As5 B1 Ga2 In2 in Cm
functional: HSE
calculated largest Eg near the Fermi energy: 0.780 eV
calculated HOMO-LUMO energy gap ΔEHL: 0.780 eV

Br3 Cs1 K2 in P-3m1, selenium atom occupying a bromine lattice site (next to 6 K), site fraction 1/12
functional: r2SCAN+rVV10
calculated largest Eg near the Fermi energy: 2.956 eV
calculated HOMO-LUMO energy gap ΔEHL: 0.800 eV

Hg3ZnTe4 in Amm2, Al substituting for Hg (site 1 of 2), 1 in 12
functional: HSE
calculated largest Eg near the Fermi energy: 0.420 eV
calculated HOMO-LUMO energy gap ΔEHL: 0.000 eV

In2 S4 Zn1 in P63mc, neutral sulfur vacancy (next to 3 In and 1 Zn), 42 atoms per supercell
functional: vdW-DF-C09
calculated largest Eg near the Fermi energy: 0.496 eV
calculated HOMO-LUMO energy gap ΔEHL: 0.496 eV
observed: undoped In2 S4 Zn1 (hexagonal, P63mc): band gap 2.4 eV (powder, UV-vis diffuse reflectance)

ScInAl2N4 in Pmm2, Cd substituting for Al (site 1 of 2), 1 in 8
functional: M08-HX
remark: doubtful: the k-mesh, or the interpolation on it, may be too coarse
calculated largest Eg near the Fermi energy: 3.223 eV
net μ_spin per cell: 0.250 μB
maximum site-projected spin moment: 0.027 μB

Ac2 Mn1 O2 Se2 in P-1, neutral oxygen vacancy, 28 atoms per supercell
functional: TASK
remark: doubtful
calculated largest Eg near the Fermi energy: 1.345 eV

TiS3 in P21/m, Ni substituting for Ti, 1 in 8
functional: TPSSh
calculated largest Eg near the Fermi energy: 0.677 eV
calculated HOMO-LUMO energy gap ΔEHL: 0.677 eV
observed: undoped TiS3 (P21/m): band gap 0.9 eV (77 K, photocurrent spectroscopy)

chalcopyrite CuAlS2 in I-42d, bismuth atom occupying an aluminum lattice site, site fraction 1/10
functional: GGA-PBEsol
calculated largest Eg near the Fermi energy: 1.580 eV
calculated HOMO-LUMO energy gap ΔEHL: 1.580 eV
observed: undoped CuAlS2 (I-42d): band gap 3.4 eV

I1 Sb1 Zn1 in C2/c, silver atom occupying a zinc lattice site, site fraction 1/10
functional: r2SCAN+D3(BJ)
calculated largest Eg near the Fermi energy: 0.483 eV
calculated HOMO-LUMO energy gap ΔEHL: 0.000 eV

InGa3PAs3 in Amm2, Al substituting for Ga (next to 2 As and 2 P), 1 in 12
functional: HSE
calculated largest Eg near the Fermi energy: 0.973 eV
calculated HOMO-LUMO energy gap ΔEHL: 0.973 eV

CsRbAuCl in R3m, Ba substituting for Rb, 1 in 7
functional: LDA
calculated largest Eg near the Fermi energy: 2.465 eV
calculated HOMO-LUMO energy gap ΔEHL: 0.000 eV

MgTiNb2O8 in C2, Ta substituting for Nb (8-fold site), 1 in 4
functional: LDA+U
calculated largest Eg near the Fermi energy: 2.803 eV
calculated HOMO-LUMO energy gap ΔEHL: 2.803 eV